Bi2In4S9 (P-3c1), temperature: 300, mass of: Bi, mass: 121.8 by Boltzmann equation in r2SCAN, with Bi's mass set to 121.8 → directionally averaged κL at 300 K from the r2SCAN phonon BTE with one element's mass altered 1.98 W/m-K, lattice thermal conductivity along the most conductive direction at 300 K (BTE, r2SCAN, atomic mass of one element changed) 2.38 W/m-K, lattice thermal conductivity along the least conductive direction at 300 K (BTE, r2SCAN, one element's atomic mass modified) 1.78 W/m-K, κ_lat anisotropy ratio (max/min) at 300 K from the r2SCAN phonon BTE with mass substitution on a single element 1.34, direction-averaged κL at 300 K without isotope scattering (r2SCAN phonon BTE, modified atomic mass for one element) 2.00 W/m-K, average phonon linewidth-to-frequency ratio at 300 K from the r2SCAN Boltzmann transport equation with the mass of one element modified 4.32 %
ST12 Ge, (102) face by r²SCAN (remark: may be polar) → surface formation energy 0.9 J/m² [measured: Ge (Fd-3m): surface energy 1.06 J/m² ({111} implied)]
CuO5Ti2 (C2/c, #15) by r2SCAN+U → volume 11 Å³ per atom
Ni2SiZn3 (Fd-3m, #227) by r²SCAN → magnetic moment 0.0 μB/atom
CaCo2O4 (Pnma) by r2SCAN+rVV10 → magnetic moment 0.0 μB/atom
Ni3Sb4Zr3 (I-43d, #220) by r²SCAN → volume 19 Å³ per atom [measured: volume 18.60 Å³/atom (295 K, diffraction)]
Sr2Au3As (Fmmm) by r2SCAN+rVV10 → magnetic moment 0.0 μB/atom
Cu2In2MgS5 (C2221, #20) by vdW-DF-cx → volume 21 Å³ per atom
Ag4O4STe (P213, #198) by r2SCAN+rVV10 → density 6.73 g/cm^3, formation energy ΔEcp relative to the most competing phases -9 meV/atom, cohesion energy 3.73 eV per atom
GaHo4Se3 (Pm-3m, #221) by r2SCAN+rVV10 (remark: 4f moments left out) → magnetic moment 0.0 μB/atom
CuZr4S8 (F-43m) by r²SCAN → polarization-dependent reflectance difference (633 nm) 0 points, imaginary part of the interband dielectric function averaged over 800–2500 nm 1.1, mean absorption cross section per unit volume of a small sphere in water at wavelengths from 700 to 1350 nm 2.13 μm² per μm³, mean absorption cross section per unit volume of a small sphere in water at wavelengths from 400 to 700 nm 13.1 μm² per μm³
Ir2Sn2Sr (P4/nmm, #129) by LDA → formation energy per atom -0.5 eV per atom